[PET-OMat-S (machine-learned potential)] CdCs2SbH in P2_1/m, No. 11: B0 = 11 GPa
[DFT (PBEsol)] Y4SiSbTe2 in P2/m, No. 10: B0 = 66 GPa
[DFT (PBEsol)] Mg3ZnGa2P2N8 in P1: B0 = 171 GPa
[MACE-MPA-0 (machine-learned potential)] Pb7SnRu in P-6, No. 174: B0 = 41 GPa
[SevenNet-l3i5 (machine-learned potential)] Ni2SnS3 in P-3m1, No. 164: B0 = 57 GPa
[DFT (PBEsol)] CaZnSn in F-43m: B0 = 50 GPa
[PET-OMat-S+D3(BJ) (machine-learned potential)] Ag3Cs3P2 in R-3m, No. 166: B0 = 20 GPa
[DFT (PBEsol)] CoIrTa in P6_3/mmc, No. 194: B0 = 303 GPa
[DFT (PBEsol)] ordered CuGa0.75Al0.25O2 in P-3m1, No. 164: B0 = 171 GPa
[HSE06 hybrid DFT] CuCo2Sn2 in Pmma (remark: doubtful): B0 = 112 GPa
[MACE-MPA-0 (machine-learned potential)] AuAgCs8Br6 in Immm, No. 71: B0 = 8 GPa
[r2SCAN meta-GGA] ScYSi3Ge3 in C2/m, No. 12: B0 = 88 GPa
[DFT (PBEsol)] BaRh2GeP in I4mm: B0 = 85 GPa
[r2SCAN+rVV10] Sn2Te in P2_1/m, No. 11: B0 = 29 GPa
[r2SCAN+D3(BJ)] Bi2Te2Se in Cm, No. 8: B0 = 28 GPa; vs expt.: Bi2Te2Se (alloy, R-3m): bulk modulus = 38.3 GPa (synchrotron powder diffraction)
[DFT (PBEsol)] AlKSTe in I2_12_12_1, No. 24: B0 = 25 GPa